First-principles data

At the PBEsol+D3 level, Ca2CuO2Cl2 (I4/mmm) (-1% biaxial strain in the (001) plane) shows a computed band gap of 0.00 eV. In experiments on unstrained Ca2CuO2Cl2 (I4/mmm), the optical gap is 2.04 eV (charge-transfer peak in steady-state reflectivity at room temperature).
According to MACE-MPA-0 (machine-learned potential), Pb2SnTiO6 (No. 99) has a volume of 13.8 Å³ per atom.
According to GGA-PBEsol, HfZr2N3 (No. 139) has a density of states within about 0.2 eV of the Fermi level of 0.314 states/eV per atom.
At the MACE-MPA-0 (machine-learned potential) level, Hf3ZrC3P (No. 47) shows a shear modulus (Hill average) of 136.2 GPa, a Young's modulus (Hill average) of 333.8 GPa, a Poisson's ratio (Hill average) of 0.226, a longitudinal speed of sound in a polycrystal of 6.102 km/s, a transverse speed of sound in a polycrystal of 3.633 km/s and an elastic Debye temperature of 497.3 K.
At the revPBE level, AgAu2 (No. 139) shows a density of states within about 0.2 eV of the Fermi level of 0.304 states/eV per atom and a mean Fermi velocity of 11.03 10⁵ m/s.
According to HSE06@PBE, Na2LiAg2F5 (No. 44) (at 12 GPa) has a computed band gap of 2.60 eV.
At the SCAN level, rutile TiO2 (No. 136) (at 10 GPa) (remark: doubtful: it includes the strain energy of another functional's geometry) shows an enthalpy relative to the P21/c structure of 18.24 meV/atom.
At the DFT-LDA level, GaB5N4As2 (P3m1) (remark: doubtful) shows a density of states within about 0.4 eV of the Fermi level of 0.106 states/eV per atom.
At the GGA-PBEsol level, ScBN2 (No. 156) shows a hole mass (harmonic mean over directions) of 0.961 m_e.
At the PET-OMAD-S (machine-learned potential) level, NaSnP (No. 186) (under biaxial strain of +3% in the (10-10) plane) shows an energy relative to the unstrained cell of 8.477 meV/atom and a mean in-plane stress, positive in tension of 1.726 GPa.
According to GLLB-SC, Sn2S3Se (P3m1) has an electron effective mass of 0.38 electron masses.
According to GGA-PBEsol, ordered Zr0.5Ti0.5Si0.5Ge0.5 (No. 6) (under biaxial strain of +0.75% in the (001) plane) has a lattice constant a of 5.231 Å, a lattice constant b of 3.775 Å, a lattice constant c of 6.750 Å, a density of 5.977 g/cm³, a mean distance to the nearest neighbour of 2.589 Å and a shortest distance from Zr to its first shell of neighbours of 2.671 Å.
At the rVV10 level, Hf3TaSe7Te (P3m1) (-1.5% uniaxial strain along [0001]) shows a volume of 25.3 Å³ per atom.
According to MACE-MPA-0 (machine-learned potential), HfN (P63/mmc) (remark: without LO-TO splitting) has a highest zone-center phonon of 578 cm⁻¹.
At the AM05 level, CoNi2GeSi2 (No. 6) shows a density of states within about 0.4 eV of the Fermi level of 0.268 states/eV per atom.
At the DFT-LDA level, ordered Si2Ge0.5Sn0.5C (No. 8) (remark: doubtful: it includes the strain energy of another functional's geometry) shows an energy relative to the Pm order with 71% unlike pairs of 109.2 meV/atom.
At the GGA-PBE level, BiScO3 (No. 161) shows a computed band gap of 3.13 eV.
At the GGA-PBE level, YCuAl (No. 189) shows a density of states within about 0.2 eV of the Fermi level of 0.530 states/eV per atom.
According to MACE-MPA-0 (machine-learned potential), TiMoAl6 (No. 123) (uniaxially strained by -1% along [001]) has a volume of 14.9 Å³ per atom.
According to PET-OMat-S (machine-learned potential), FeCo6Ni (No. 6) has a shear modulus (Hill average) of 88.42 GPa and a Young's modulus (Hill average) of 226.8 GPa.
According to SevenNet-l3i5 (machine-learned potential), NaBi (P4/mmm) has a volume of 29.1 Å³ per atom.
According to DFT-LDA, CuAu-ordered Al0.5Ga0.5As (No. 115) (uniaxially strained by +0.5% along [100]) has a lattice constant c of 5.594 Å, a density of 4.618 g/cm³, a mean distance to the nearest neighbour of 2.431 Å, a shortest distance from As to its first shell of neighbours of 2.431 Å, a longest distance from As to its first shell of neighbours of 2.435 Å and a mean transverse strain of -0.124 %.
At the TPSS level, CdSc2O4 (No. 227) (remark: doubtful) shows a hole mass (harmonic mean over directions) of 0.881 m_e.
According to HSE03, Mg3Al2SnO8 (No. 8) has a computed band gap of 4.43 eV.
According to PBE+D3(BJ), ordered MoSe1.5Te0.5 (No. 44) (under biaxial strain of +0.75% in the (010) plane) has an energy relative to the unstrained cell of 1.322 meV/atom and a mean in-plane stress, positive in tension of 1.456 GPa.
At the DFT-LDA level, Ti2Pt3Se10 (No. 164) shows a density of states within about 0.4 eV of the Fermi level of 0.319 states/eV per atom.
According to LDA+U, Ca3MnO4 (No. 12) (under biaxial strain of +1% in the (010) plane) has a largest spin moment on one atom of 4.580 μB, an energy relative to the unstrained cell of 2.132 meV/atom and a mean in-plane stress, positive in tension of 2.703 GPa.
According to optB88-vdW, Hf2Au (No. 139) has a computed band gap of 0.00 eV.
According to GGA-PBEsol, Sc2In2GaN5 (Cm) (+3% shear strain between [100] and [010]) has an electron effective mass of 0.20 electron masses.
At the PBE+D3(BJ) level, chalcopyrite ZnGeAs2 shows a computed band gap of 0.22 eV. Experiment gives it a band gap of 1.15 eV.
At the PET-OMat-S (machine-learned potential) level, CoNi3Si4 (No. 146) shows a volume of 11.2 Å³ per atom.
According to GGA-PBEsol, HfWO4 (I-4m2) (on the lattice of HfTiO4) has a mean distance to the nearest neighbour of 1.977 Å and a mean distance from the W site to its 6 nearest neighbours of 1.992 Å.